Ca3IrC4 (space group C2/m) by DFT-r2SCAN (remark: without LO-TO splitting) => highest-frequency Γ mode without LO–TO splitting 1697 cm-1
ordered In0.25Al0.75P0.75Sb0.25 (space group P3m1) by DFT-HSE06 => computed min. direct gap 1.049 eV
CaZrN2 (space group R-3m), biaxially strained by +0.5% in the (0001) plane by DFT-HSE06 => computed band gap E_g 1.44 eV
δ-Al3Ni2, -1% strain applied along the [11-20] axis by r2SCAN+rVV10 => D(E) averaged from about 0.2 eV below to about 0.2 eV above E_F 0.237 states/eV per atom
GaAl2P3 (space group P31m) by DFT-r2SCAN => computed min. direct gap 2.369 eV
AgInSn2 (space group P4/mmm) by r2SCAN+rVV10+SOC => formation enthalpy 0.11 eV atom⁻¹
ordered In0.4Al0.6P0.2As0.8 (space group I-4m2), under 4 GPa by DFT-r2SCAN => mean atomic volume 23.2 A^3/atom
CaAg3Zn2 (space group Cmmm) by DFT-HSE06 => minimum optical phonon frequency ω_min at the Γ point (imaginary modes negative) 58.86 cm-1
H2Sb2ZrO6 (space group P-3m1) by SevenNet-l3i5+D3(BJ) (machine-learned potential) => minimum optical phonon frequency ω_min at the Γ point (imaginary modes negative) -98.52 cm-1
Heusler MnRu2Sb by SevenNet-0 (machine-learned potential) => mean atomic volume 15.3 A^3/atom
SnCl2 (space group C2/m) by RS-DDH+SOC => computed min. direct gap 3.598 eV; vs expt.: SnCl2 (Pnma): band gap 3.9 eV (300 K, diffuse reflectance)
ordered In0.4Al0.6As (space group I-4m2) by TM => mean atomic volume 24.6 A^3/atom
BaSr5O2S4 (space group Cm) by DFT-HSE06 => mean atomic volume 24.6 A^3/atom
Y2CuZnBi2O2 (space group P-4m2) by DFT-r2SCAN => minimum optical phonon frequency ω_min at the Γ point (imaginary modes negative) 50.40 cm-1
KYIn2Br6 (space group R3) by DFT-r2SCAN => mean atomic volume 38.0 A^3/atom
3R-WS2, +2.4% strain applied along the [1-100] axis by r2SCAN+D3(BJ) => strain energy per atom 7.315 meV atom⁻¹, uniaxial tensile stress (negative in compression) 5.422 GPa
LiTaRuSi (space group F-43m) by DFT-HSE06 => computed min. direct gap 2.275 eV
CaCd2ZnO4 (space group Imma) by DFT-HSE06 (remark: doubtful) => hole conductivity effective mass (directional harmonic mean) 0.773 mₑ
L12 TiPd3 (space group Pm-3m), biaxially strained by -2% in the (001) plane by WC => minimum optical phonon frequency ω_min at the Γ point (imaginary modes negative) 138.6 cm-1
VRu2Zn (space group P4/mmm) by MACE-MPA-0 (machine-learned potential) => elastic modulus C44 118.1 GPa, ν_H 0.299, speed of sound (longitudinal, polycrystalline) 6.177 km s⁻¹, polycrystalline shear wave velocity 3.309 km s⁻¹, Debye temperature (elastic) 460.1 K
Ag2TeF6 (space group P-31m) by SevenNet-l3i5+D3(BJ) (machine-learned potential) (remark: doubtful: the cell is unstable against strain in DFT) => modulus of rigidity (Hill average) 3.84 GPa, modulus of elasticity (Hill average) 11.18 GPa, elastic modulus C11 48.24 GPa, elastic modulus C12 39.08 GPa, elastic modulus C13 52.51 GPa, elastic modulus C33 72.20 GPa
Ta2CuRuNi2Ga2 (space group C222) by DFT-PBEsol => mean atomic volume 13.6 A^3/atom
Al2Ga2SnSb2Te (space group C2) by r2SCAN+rVV10 (remark: doubtful: it includes the strain energy of another functional's geometry) => formation enthalpy -0.18 eV atom⁻¹
TaNbC2 (space group Pmmn) by TM => mean atomic volume 11.1 A^3/atom